{"compound": "MoO3", "system": "2D sheet", "method": "HSE03", "E_vac − E_CBM [eV]": 6.5}
{"compound": "KCaHfNbO6", "space_group": "F-43m", "method": "PBEsol", "calculated bandgap energy [eV]": 2.5}
{"compound": "TaMoC2", "space_group": "R-3m", "method": "PBEsol", "atomic volume [Å³ per atom]": 11}
{"compound": "MgZnSe2", "space_group": "P3m1", "system": "ordering with P3m1 symmetry, 12% of pairs unlike", "method": "PBE", "ΔE relative to the P3m1 ordered structure (25% unlike pairs) [meV atom⁻¹]": -1.667}
{"compound": "Nb7V", "space_group": "P2/m", "system": "+1.6% axial strain in the [010] direction", "method": "PBEsol", "DOS within ~0.2 eV of EF [states/eV per atom]": 1.495, "energy difference ΔE with respect to the unstrained lattice [meV atom⁻¹]": 0.833, "σ_uniaxial (tensile > 0) [GPa]": 0.818}
{"compound": "AsF4I", "space_group": "P4/nmm", "method": "PBE+D3(BJ)", "D_calc [g/cm^3]": 3.636, "mean distance to the closest neighbouring atom [Å]": 1.986, "unit cell dimension a [Å]": 7.286, "lattice parameter c [Å]": 4.781, "⟨d⟩ from the As site to its 4 NNs [Å]": 1.789}
{"compound": "In3GaN4", "space_group": "P-43m", "method": "HSE06", "calculated minimum vertical band gap [eV]": 1.001}
{"compound": "tetragonal BaNi2As2", "system": "-1.2% axial strain in the [110] direction", "method": "PBEsol", "atomic volume [Å³ per atom]": 19}
{"compound": "InGa5N6", "space_group": "P3m1", "system": "+1.5% biaxial strain in the (0001) plane", "method": "r²SCAN", "harmonic mean of the directional hole effective masses [mₑ]": 0.586, "energy difference ΔE with respect to the unstrained lattice [meV atom⁻¹]": 6.241, "average in-plane normal stress (+ tensile, − compressive) [GPa]": 5.606}
{"compound": "β-PbO2", "space_group": "P42/mnm", "method": "PBE", "remark": "without LO-TO splitting", "maximum zone-center phonon frequency (no LO-TO splitting) [cm-1]": 581, "measured": "highest zone-centre phonon = 653 cm⁻¹ (Raman)"}
{"compound": "WMoS4", "space_group": "P-6m2", "method": "PBE+D3(BJ)", "min. optical phonon freq. at Γ (imag. as negative) [cm-1]": 33.87, "one-third of the trace of the high-frequency dielectric tensor": 12.18, "zero-frequency electronic refractive index (directional average)": 3.490}
{"compound": "CsYOS", "space_group": "Pmm2", "method": "MACE-MPA-0 (machine-learned potential)", "min. optical phonon freq. at Γ (imag. as negative) [cm-1]": 47.68}
{"compound": "ZrTiO4", "space_group": "I-4m2", "system": "+2% (001) biaxial strain, out-of-plane dimension fixed", "method": "rigid-ion Morse (force field)", "energy difference ΔE with respect to the unstrained lattice [meV atom⁻¹]": 15.79, "average in-plane normal stress (+ tensile, − compressive) [GPa]": 9.227}
{"compound": "Ti2Sn3O10", "space_group": "P42/mnm", "method": "PBE", "calculated minimum vertical band gap [eV]": 1.714}
{"compound": "ZnHgTe2", "space_group": "R3m", "system": "(0001) in-plane biaxial strain of -1%", "method": "PET-OMAD-S (machine-learned potential)", "min. optical phonon freq. at Γ (imag. as negative) [cm-1]": 24.41}
{"compound": "In2GaAlN4", "space_group": "P3m1", "method": "PBEsol", "calculated bandgap energy [eV]": 0.3}
{"compound": "rhombohedral BaTiO3", "space_group": "R3m", "system": "-1% axial strain in the [0001] direction", "method": "PBE", "min. optical phonon freq. at Γ (imag. as negative) [cm-1]": 157.5, "one-third of the trace of the high-frequency dielectric tensor": 5.603, "zero-frequency electronic refractive index (directional average)": 2.367, "refractive index difference ne − no": -0.143, "measured": "unstrained BaTiO3 (P4mm): electronic permittivity = 5.76 (square of refractive index), refractive index = 2.365 (at 546 nm), size of the birefringence = 0.064 (single crystal, at 600 nm)"}
{"compound": "Y3TiO6", "space_group": "P-62m", "method": "HSE03", "net magnetic moment μ [μB/atom]": 0.1}
{"compound": "NbTaO4", "space_group": "I-4m2", "method": "BLYP", "DOS within ~0.2 eV of EF [states/eV per atom]": 0.256}
{"compound": "1T-TiSe2", "space_group": "P-3m1", "system": "(0001) in-plane biaxial strain of -0.8%", "method": "PBE+D3(BJ)", "min. optical phonon freq. at Γ (imag. as negative) [cm-1]": 140.5}
{"compound": "6H-ZnS", "space_group": "P63mc", "system": "-1.5% biaxial strain in the (0001) plane", "method": "PBE", "harmonic mean of the directional hole effective masses [mₑ]": 0.425, "energy difference ΔE with respect to the unstrained lattice [meV atom⁻¹]": 4.803, "average in-plane normal stress (+ tensile, − compressive) [GPa]": -2.307, "measured": "unstrained ZnS (phase not stated): hole mass = 0.58 m_e (300 K, zincblende and wurtzite not distinguished)"}
{"compound": "BaZrO3", "space_group": "Pm-3m", "system": "lattice fixed to that of BaTiO3", "method": "GW (G0W0 from PBE)", "calculated bandgap energy [eV]": 5.0, "measured": "unstrained BaZrO3 (cubic perovskite, Pm-3m): band gap = 5.3 eV"}
{"compound": "MgZn2Se3", "space_group": "P3m1", "method": "TASK", "harmonic mean of the directional hole effective masses [mₑ]": 0.431}
{"compound": "Cd7Sb", "space_group": "P4/mmm", "method": "PBE", "remark": "doubtful", "DOS within ~0.2 eV of EF [states/eV per atom]": 0.425}